DFT results

- CdAlSbSe [I2_12_12_1]: r2SCAN meta-GGA formation energy -0.51 eV/atom
- Sc6Zr2N [P-3m1], (10-10)-oriented surface: r2SCAN meta-GGA γ_surf 1.45 J m⁻²
- HfNbCu [P4/nmm]: r2SCAN meta-GGA bulk elastic modulus 145 GPa
- AgGe2Te3 [Immm], (103)-oriented surface: r²SCAN+rVV10 work function 4.91 eV
- La5Al2 [Ibam], (101)-oriented surface: r2SCAN meta-GGA γ_surf 0.84 J m⁻²
- Ca4ZnIn3 [P4/mmm]: r2SCAN meta-GGA magnetic moment per atom 0.00 μB per atom
- HfZnAl2 [P4/mmm], (101)-oriented surface: r2SCAN meta-GGA γ_surf 1.88 J m⁻²
- hexagonal PdTe: DFT (PBEsol) average volume per atom 21.0 Å3/atom [measured: volume = 21.17 Å³/atom (diffraction)]
- Ba2F5 [Ibam], (110) surface: r²SCAN+rVV10 γ_surf 0.55 J m⁻²
- BaWO4 [P2_1/c]: r2SCAN meta-GGA magnetic moment per atom 0.00 μB per atom
- V5GeSi2 [I4/mcm], (213)-oriented surface: r2SCAN meta-GGA work function 4.37 eV
- Zn5Te4Se [P3m1], Bi dopant on a Te site: r²SCAN+rVV10, against HSE06's band edges donor energy level below the bottom of the conduction band 1.34 eV, acceptor energy level EA measured from the top of the valence band 0.68 eV, deepest defect transition level, from the nearer of the VBM and CBM 0.68 eV